Simulation summary

scacchite (MnCl2) [R-3m] by HSEsol => cell length a 3.660 Å, c 18.744 Å [lab value: a = 3.679, c = 17.47 Å (CdCl2 type)]
chromium gallium carbide (Cr<sub>2</sub>GaC) [P6<sub>3</sub>/mmc, hexagonal] by B3LYP (remark: in its own antiferromagnetic order) => magnetic moment 0.00 Bohr magnetons per atom
samarium niobate (SmNbO<sub>4</sub>) [C2/c, monoclinic] by DFT-r2SCAN => static dielectric constant ε<sub>0</sub> 20.0 [lab value: static permittivity 17.3 (polycrystal, 95.6% dense, Hakki-Coleman microwave resonator)]
NaCl-type lanthanum monosulfide by r2SCAN+rVV10, harmonic (remark: the same as without the splitting, since it is a metal in r²SCAN+rVV10) => frequency of the highest optical mode at Γ with LO–TO splitting 264 1/cm